First-principles data

When UBaRa2O6 (No. 225) is calculated with r2SCAN, the clamped-ion permittivity ε_∞ computed with the r2SCAN functional is 3.99.
We ran r2SCAN on Li2CO3 (Cmc21) and found that its clamped-ion permittivity ε_∞ computed with the r2SCAN functional is 2.40.
When monazite-type lead selenate is calculated with r2SCAN, the clamped-ion permittivity ε_∞ computed with the r2SCAN functional is 3.71.
When MgY2BaO5 (No. 71) is calculated with r2SCAN, the clamped-ion permittivity ε_∞ computed with the r2SCAN functional is 3.99.
When B2O3 (Pbcn) is calculated with r2SCAN, the clamped-ion permittivity ε_∞ computed with the r2SCAN functional is 2.89.
When BaS2O7 (P-1) is calculated with r2SCAN, the clamped-ion permittivity ε_∞ computed with the r2SCAN functional is 2.15.
We ran r2SCAN on GaTaO4 (gallium tantalate) (No. 7) and found that its clamped-ion permittivity ε_∞ computed with the r2SCAN functional is 4.90.
We ran r2SCAN on HgSb2O6 (P-31m) and found that its clamped-ion permittivity ε_∞ computed with the r2SCAN functional is 4.41.
When BaBeF4 (Pnma) is calculated with r2SCAN, the clamped-ion permittivity ε_∞ computed with the r2SCAN functional is 2.21.
We ran r2SCAN on ordered KBa0.5Sr0.5As (No. 31) and found that its clamped-ion permittivity ε_∞ computed with the r2SCAN functional is 5.99.
When BaAl2O7B2 (No. 155) is calculated with r2SCAN, the clamped-ion permittivity ε_∞ computed with the r2SCAN functional is 2.40. Experiment gives it an electronic permittivity of 2.46 (in the basal plane, square of the refractive index at the longest measured wavelength).
When βII-lithium zinc silicate is calculated with r2SCAN, the clamped-ion permittivity ε_∞ computed with the r2SCAN functional is 2.86.
When Hg3Te2Br2 (No. 199) is calculated with r2SCAN, the clamped-ion permittivity ε_∞ computed with the r2SCAN functional is 6.62.
When chalcopyrite CdGeP2 (I-42d) is calculated with r2SCAN, the clamped-ion permittivity ε_∞ computed with the r2SCAN functional is 10.76. As measured, CdGeP2 (I-42d) has an electronic permittivity of 9.85 (chalcopyrite).
We ran r2SCAN on SD-Li2PO2N and found that its clamped-ion permittivity ε_∞ computed with the r2SCAN functional is 2.85.
We ran r2SCAN on ordered Sc0.25Ga0.75N (No. 221) and found that its clamped-ion permittivity ε_∞ computed with the r2SCAN functional is 8.31.